Na1 Se1 (C2/m, monoclinic); HSE06; computed E_g^dir: 1.763 eV
Sr2Ag2PAs (P-6m2), at 2 GPa; HSE06; computed E_g^dir: 0.711 eV
Hg1 Se1 (Pmmn, orthorhombic); HSE06; computed E_g^dir: 0.329 eV [lab value: Hg1 Se1 (F-43m): band gap 0.0 eV (zero-gap material)]
Li4 N6 Si1 Sn1 Sr3 (Cm, monoclinic); r²SCAN; computed E_g^dir: 2.651 eV
Mo3 Se7 Te1 W1 (P3m1, trigonal), at 4.5 GPa; r2SCAN+rVV10; computed E_g^dir: 1.323 eV
I1 Li1 O6 Sr2 (R3̄, rhombohedral); HSE06; computed E_g^dir: 4.548 eV
P1 Se2 (C2, monoclinic); r2SCAN+D4; computed E_g^dir: 1.663 eV
Zn4TaPN6 (Cm), on the lattice of Zn4AsPN6; mBJ; computed E_g^dir: 3.496 eV
Ge1 N8 Si5 (F4̄3m, cubic), at 4 GPa; r²SCAN; computed E_g^dir: 4.207 eV
Pt1 Rb2 Se2 (Immm, orthorhombic), +3.6% biaxial strain in the (100) plane, other dimensions held; B3LYP; computed E_g^dir: 2.825 eV; strain energy: 12.68 meV per atom; ⟨σ_∥⟩ (tension positive): 1.647 GPa
Ba4Ta2O9 (P63/m); r2SCAN50; computed E_g^dir: 8.727 eV
Cs1 Hg1 I6 In1 (P312, trigonal); PBEsol; computed E_g^dir: 1.715 eV
Al2 In3 N8 Sc3 (P2/m, monoclinic), -3% uniaxial strain along [010]; HSE06; computed E_g^dir: 3.398 eV
Ba4 Cd1 Te5 (I4/mmm, tetragonal), on the lattice of Ba4SrTe5; HSE06; computed E_g^dir: 1.388 eV
Bi2 Cu2 O2 S1 Se1 (P4mm, tetragonal); r2SCAN+rVV10; computed E_g^dir: 0.830 eV [lab value: BiCuOS0.5Se0.5 (alloy, P4/nmm): band gap 0.89 eV (infrared diffuse reflectance)]
Mg2 S3 Te2 Zn3 (R3m, rhombohedral), +2% uniaxial strain along [1-100], other dimensions held; HSE06; computed E_g^dir: 1.485 eV; strain energy: 2.761 meV per atom; stress along the uniaxial loading direction (positive for tension): 1.770 GPa
Al2 As3 Ga2 Sb1 (Fmm2, orthorhombic); WC; computed E_g^dir: 0.705 eV
chalcopyrite AgInSe2 (I-42d), +1.5% biaxial strain in the (110) plane, other dimensions held; HSE06; computed E_g^dir: 0.932 eV; strain energy: 4.182 meV per atom; ⟨σ_∥⟩ (tension positive): 1.525 GPa [lab value: unstrained AgInSe2 (chalcopyrite, I-42d): band gap 1.24 eV]
Cd2 Se1 Te1 (I4̄2d, tetragonal), at 2 GPa; LDA; computed E_g^dir: 0.694 eV
BSi2Sb (I-42d); HSE06 (remark: doubtful); computed E_g^dir: 0.265 eV
Ba1 Sn2 Te3 (P3̄m1, trigonal); LDA (VWN); computed E_g^dir: 0.721 eV
As3 P1 Se6 (Pm, monoclinic), on the lattice of As3PTe6; LDA (remark: doubtful: the gap is so narrow that the bands may be crossed or inverted); computed E_g^dir: 0.222 eV
Ba3Cd3SbAs2H3 (R3); HSEsol; computed E_g^dir: 1.788 eV; harmonic average of the effective mass of holes over crystal directions: 0.344 mₑ; arithmetic mean of the Voigt and Reuss shear moduli: 29.90 GPa; Hill-averaged Young's modulus: 73.43 GPa; elastic modulus C11: 110.1 GPa; elastic modulus C12: 37.04 GPa
Au2 Ge1 Hg1 S1 Se2 Te1 (P1, triclinic), on the lattice of Ag2HgGeTeSSe2; HISS (remark: doubtful: this method may have relaxed the cell to another structure than the given one); computed E_g^dir: 1.838 eV
Pb4 S2 Se1 Te1 (P4mm, tetragonal), +1.5% uniaxial strain along [100]; r²SCAN; computed E_g^dir: 0.734 eV
Ba2CaPbTe4 (P2/m); HSE06; computed E_g^dir: 2.569 eV
Al4 As3 Bi1 (Amm2, orthorhombic), on the lattice of Ga4As3Bi; HSE06; computed E_g^dir: 0.855 eV
Be1 Mg1 Te4 Zn2 (P3m1, trigonal); HSE06; computed E_g^dir: 2.613 eV
Al2 As2 Ga2 P1 Sb1 (P2, monoclinic); TPSSh; computed E_g^dir: 1.041 eV
Cd1 O2 Zn1 (P4/mmm, tetragonal), +3.6% uniaxial strain along [001], other dimensions held; HSE06 (remark: doubtful); computed E_g^dir: 2.389 eV
H1 Rh1 Se2 (Pmn2₁, orthorhombic); HSE12; computed E_g^dir: 1.249 eV
Hf1 S2 Se2 Sn1 (P3̄m1, trigonal), -1.5% biaxial strain in the (0001) plane; PBE0; computed E_g^dir: 2.342 eV